DFT results

Cd3S2Te in Cm, biaxially strained by +4.5% in the (001) plane, cell otherwise fixed
functional: DFT (PBEsol)
reciprocal of the direction-averaged inverse hole effective mass: 0.214 m₀
ΔE vs. the undeformed cell: 35.95 meV per atom
mean in-plane stress (negative in compression): 4.418 GPa

Mn2Co5Pt in P4mm, (110) plane strained biaxially by +1%
functional: PBEsol+DMFT
long-time d-shell moment in the paramagnet (maximum over sites): 3.512 μB
maximum equal-time d-shell moment: 3.684 μB

Nb2WGe2 in P4/mbm
functional: r2SCAN+SOC
volume per atom: 16.2 Å3/atom

Pt5Au3 in R-3m
functional: SevenNet-0 (machine-learned potential)
VRH shear modulus G: 28.78 GPa
Hill-averaged Young's modulus: 82.37 GPa
second-order elastic constant C11: 258.0 GPa
second-order elastic constant C12: 181.9 GPa
second-order elastic constant C13: 166.4 GPa
second-order elastic constant C33: 245.9 GPa

LaAgZn2 in Fm-3m
functional: DFT (r2SCAN)
electronic DOS in a window of about ±0.2 eV centered on the Fermi energy: 0.401 states/eV per atom
⟨vF⟩: 4.904 10⁵ m/s

In2GaAs3 in C2/m, lattice fixed to that of In2GaSb3
functional: DFT (PBEsol)
theoretical bandgap: 0.00 eV

MgPd5Zn2 in I4/mmm
functional: DFT (PBEsol)
second-order elastic constant C33: 181.6 GPa
second-order elastic constant C44: 96.21 GPa
Poisson's ratio (Hill): 0.336
vL (polycrystal): 4.852 km/s
polycrystalline transverse sound velocity: 2.411 km/s
θD from the mean sound velocity: 331.7 K

AgCo3CuAl3 in P4mm
functional: r2SCAN+rVV10
electronic DOS in a window of about ±0.2 eV centered on the Fermi energy: 0.430 states/eV per atom
spin polarization P close to the Fermi level: -42.75 %
largest single-site spin moment (m_max): 1.932 μB

ordered CdS0.2Se0.8 in I4/m
functional: PET-OMat-S (machine-learned potential)
remark: without LO-TO splitting
highest phonon wavenumber at q = 0 (without LO–TO splitting): 188 cm-1

CdPb4Se5 in I4/mmm, (110) plane strained biaxially by -1%
functional: hybrid DFT (HSE06)
theoretical direct gap Eg,dir: 1.012 eV
reciprocal of the direction-averaged inverse hole effective mass: 0.227 m₀
ΔE vs. the undeformed cell: 2.275 meV per atom
mean in-plane stress (negative in compression): -1.327 GPa

Cu4Zn3 in Immm
functional: DFT (PBEsol)
enthalpy of formation: -0.09 eV/atom

MgHfNbC in P2/m
functional: DFT (r2SCAN)
enthalpy of formation: -0.45 eV/atom

La6InGe2 in P-62m
functional: DFT (PBEsol)
enthalpy of formation: -0.56 eV/atom

Ba2ZrS2Te2 in I4/mmm
functional: DFT (PBEsol)
VRH shear modulus G: 23.91 GPa
Hill-averaged Young's modulus: 61.85 GPa
second-order elastic constant C11: 115.8 GPa
second-order elastic constant C12: 36.47 GPa
second-order elastic constant C13: 18.03 GPa
second-order elastic constant C33: 82.92 GPa

BaP2O4H4 in Ccce, uniaxial strain ∥ [001]: -0.5%
functional: MACE-MPA-0+D3(BJ) (machine-learned potential)
volume per atom: 13.7 Å3/atom
measured: unstrained BaP2O4H4 (Ccce): volume = 13.64 Å³/atom (296 K, diffraction)

MgSn2I6 in C2/m
functional: PET-OMat-S (machine-learned potential)
remark: doubtful: it includes the strain energy of another functional's geometry
enthalpy of formation: -0.82 eV/atom

CoNi2InSb in P-6m2, uniaxial strain ∥ [1-100]: +1.5%
functional: DFT (r2SCAN)
lattice parameter a: 4.176 Å
c: 5.146 Å
density ρ: 8.929 g/cm³
⟨dNN⟩: 2.469 Å
d_min(In–first shell): 2.573 Å
distance from In to its farthest first-shell neighbor: 2.747 Å

RuCuZn2 in R-3m
functional: DFT (LDA)
electronic DOS in a window of about ±0.2 eV centered on the Fermi energy: 0.540 states/eV per atom
⟨vF⟩: 4.687 10⁵ m/s

La2TaPt4Si3 in P-4m2
functional: hybrid DFT (HSE06)
theoretical bandgap: 0.00 eV

Ba2Ir3Pt in C2/m
functional: DFT (r2SCAN)
density ρ: 14.08 g/cm³
⟨dNN⟩: 2.916 Å
lattice parameter a: 9.670 Å
cell parameter along the b axis: 5.634 Å
c: 9.701 Å
lattice parameter β (conventional cell): 111.0 deg

KNa3I4 in Cmmm
functional: r2SCAN-L
reciprocal of the direction-averaged inverse hole effective mass: 1.051 m₀

FePtAl2 in P4/mmm
functional: hybrid DFT (HSE06)
volume per atom: 12.6 Å3/atom

Mn2Sn in P-62m, (0001)-layered antiferromagnetic order
functional: MGGAC
magnetic moment per atom: 0.05 Bohr magnetons per atom
measured: Mn2Sn (P63/mmc): saturation moment per atom = 0.9 μB

ordered GaTe0.5S0.5 in P4/mmm
functional: MACE-MPA-0 (machine-learned potential)
enthalpy of formation: -0.26 eV/atom